DFT results

Task: estimate the PET-MAD-S 1.6 (machine-learned potential) result for BaSi6N8O (space group Imm2) (at 3 GPa).
Answer: volume 11.7 Å^3/atom

Task: estimate the MACE-MPA-0 (machine-learned potential) result for PbNb$_{2}$O$_{6}$ (space group #12) (+1.5% isotropic strain within the (001) plane).
Answer: volume 15.8 Å^3/atom
In experiments on unstrained PbNb2O6 (R3m), the volume is 13.62 Å³/atom (diffraction).

Q: What does GGA-PBEsol give for Cu$_{2}$Ge$_{3}$O$_{8}$ (space group #12) (remark: not the ground state)?
A: The volume is 10.4 Å^3/atom.

Task: estimate the r²SCAN result for Mg$_{2}$HgZnS$_{4}$ (space group #156) (at 1 GPa).
Answer: volume 22.3 Å^3/atom

Q: What does MS-B86bl give for TaRuAs (space group #216)?
A: The volume is 17.3 Å^3/atom.

Q: What does mBEEF give for ZrHf$_{2}$B$_{6}$ (space group #191)?
A: The volume is 9.8 Å^3/atom.

Task: estimate the OFR2 result for Mg2Pd3Sb (space group P-3m1) (-2.4% biaxial strain in the (0001) plane).
Answer: volume 15.9 Å^3/atom

Task: estimate the MACE-MPA-0 (machine-learned potential) result for CaHfCu$_{4}$Al$_{2}$ (space group #187).
Answer: volume 16.8 Å^3/atom

Task: estimate the EAM (force field) result for TaW$_{3}$ (space group #10).
Answer: volume 16.3 Å^3/atom

Task: estimate the HSE12s result for TiMo$_{5}$ (space group #2).
Answer: volume 15.3 Å^3/atom

Q: What does GGA-PBEsol give for CdAs2 (space group I4122)?
A: The volume is 24.6 Å^3/atom.

Task: estimate the PET-OMAD-S (machine-learned potential) result for BaAg$_{2}$Se$_{2}$ (space group #139).
Answer: volume 23.9 Å^3/atom

Task: estimate the PET-MAD-S 1.6 (machine-learned potential) result for HgCd3Se2Te2 (space group Amm2).
Answer: volume 32.2 Å^3/atom

Task: estimate the MACE-MPA-0 (machine-learned potential) result for Pb$_{4}$CdS$_{3}$Se$_{2}$ (space group #160).
Answer: volume 27.0 Å^3/atom

Task: estimate the optB88-vdW result for Zr6PdSi2 (space group P-62m).
Answer: volume 20.0 Å^3/atom

Q: What does HSE give for Ba$_{5}$Ta$_{4}$O$_{15}$ (space group #164) (uniaxial [1-100] strain of -0.8%)?
A: The volume is 14.3 Å^3/atom.
As measured, unstrained Ba5Ta4O15 (P-3m1) has a volume of 14.23 Å³/atom (diffraction).

Task: estimate the PET-OMat-S (machine-learned potential) result for δ-AuSn (-1.2% isotropic strain within the (0001) plane).
Answer: volume 23.5 Å^3/atom
In experiments on unstrained AuSn (P63/mmc), the volume is 22.35 Å³/atom (diffraction).

Q: What does GGA-PBEsol give for Hf4Al2CB (space group P-3m1)?
A: The volume is 16.9 Å^3/atom.

Q: What does GGA-PBEsol give for SrCaTi$_{2}$N$_{4}$ (space group #99)?
A: The volume is 13.7 Å^3/atom.

Task: estimate the GGA-PBEsol result for HfZrIr2As2 (space group P-4m2).
Answer: volume 18.8 Å^3/atom

Q: What does SCAN+rVV10 give for ordered Hf$_{0.5}$Zr$_{0.5}$Pd (space group #47)?
A: The volume is 18.0 Å^3/atom.

Q: What does SG4 give for ordered Sn$_{0.375}$Ge$_{0.25}$Si$_{0.375}$ (space group #8)?
A: The volume is 25.6 Å^3/atom.

Task: estimate the LDA result for rock-salt TiC (space group Fm-3m) (-1% uniaxial strain along [111]).
Answer: volume 9.6 Å^3/atom
When unstrained TiC (Fm-3m) is measured, the volume is 10.13 Å³/atom (diffraction).

Q: What does r²SCAN+D4 give for In$_{3}$Ga$_{2}$P$_{3}$As$_{2}$ (space group #44) (-1% isotropic strain within the (001) plane)?
A: The volume is 24.0 Å^3/atom.